Calculated properties

When In<sub>3</sub>AsSb<sub>2</sub> in P-3m1, #164 (+1.6% uniaxial strain along [0001], other dimensions held) is calculated with r2SCAN, the theoretical band gap is 0.00 eV.
We ran SCAN+rVV10 on Fe<sub>5</sub>Pb in Cmmm, #65 and found that its theoretical band gap is 0.00 eV.
When 21R-SiC in R3m, #160 is calculated with MS1, the theoretical band gap is 2.26 eV. Experiment gives it a band gap of 2.86 eV (21R, exciton energy gap, at 4.2 or 6 K).
When antiperovskite Sr3SnO in Pm-3m is calculated with HSE06, the theoretical band gap is 0.22 eV.
We ran GLLB-SC on Cd<sub>6</sub>S<sub>5</sub>Te in R3, #146 and found that its theoretical band gap is 1.97 eV.
We ran r2SCAN0 on AsInPbCl<sub>6</sub> in P312, #149 and found that its theoretical band gap is 3.72 eV.
When Ca<sub>3</sub>PSb in Pmmn, #59 (on the lattice of Sr3PSb) is calculated with DD-r2SCANH, the theoretical band gap is 1.63 eV.
When Hf<sub>2</sub>OCl<sub>5</sub> in I4/mmm, #139 is calculated with WC, the theoretical band gap is 0.00 eV.
When Hf<sub>5</sub>C<sub>4</sub>O in R-3m, #166 (-2% uniaxial strain along [11-20]) is calculated with HSE06, the theoretical band gap is 0.00 eV.
We ran HISS on Pt<sub>4</sub>GeTe<sub>5</sub> in R-3m, #166 (+1.2% biaxial strain in the (11-20) plane) and found that its theoretical band gap is 0.00 eV.
We ran LDA on HfSnSe<sub>2</sub>Te<sub>2</sub> in Cm, #8 and found that its theoretical band gap is 0.00 eV.
When La<sub>3</sub>YAu<sub>4</sub>Sn<sub>4</sub> in C2/m, #12 is calculated with r2SCAN, the theoretical band gap is 0.00 eV.
When Cs<sub>2</sub>YScO<sub>4</sub> in P-3m1, #164 is calculated with DD-PBE0, the theoretical band gap is 4.51 eV.
When ZrS<sub>3</sub> in Cmcm, #63 (at 1.5 GPa) is calculated with HSE06+D3, the theoretical band gap is 1.78 eV. Experimentally, ZrS3 (monoclinic, P21/m) at ambient pressure has an optical gap of 2.17 eV (single crystal, optical transmission).
We ran rev-vdW-DF2 on HfIrAu in Cmcm, #63 and found that its theoretical band gap is 0.00 eV.
When Si<sub>7</sub>C<sub>5</sub>Ge<sub>2</sub> in R3m, #160 (at 1 GPa) is calculated with r2SCAN+rVV10, the theoretical band gap is 0.00 eV.
When CuV3O8 in C2/m (-1% biaxial strain in the (010) plane) is calculated with PBEsol, the theoretical band gap is 0.00 eV.
When Li<sub>2</sub>Ge<sub>4</sub>O<sub>9</sub> in Pca2<sub>1</sub>, #29 is calculated with r2SCAN, the theoretical band gap is 3.71 eV.
We ran evGW0@r2SCAN on C<sub>2</sub>H<sub>6</sub>Mg in P2<sub>1</sub>/c, #14 (on the lattice of C2H6Zn) and found that its theoretical band gap is 5.11 eV.
When CsRb2MnO4 in I-4 (on the lattice of CsRb2ReO4) is calculated with r2SCAN, the theoretical band gap is 1.87 eV.
When Ta2O5 in C2/m is calculated with HSE06, the theoretical band gap is 4.73 eV. As measured, Ta2O5 (Amm2) has a band gap of 4.0 eV (powder, diffuse reflectance).
When NdY<sub>2</sub>O<sub>4</sub>Cl in P4/mmm, #123 is calculated with PBEsol, the theoretical band gap is 0.00 eV.
When Cd<sub>5</sub>HgSSe<sub>5</sub> in R3, #146 is calculated with PBEsol, the theoretical band gap is 0.29 eV.
When Cs<sub>2</sub>BaZn<sub>2</sub>S<sub>4</sub> in C2/m, #12 (on the lattice of Cs2BaZn2Se4) is calculated with DD-RSH-CAM, the theoretical band gap is 4.01 eV.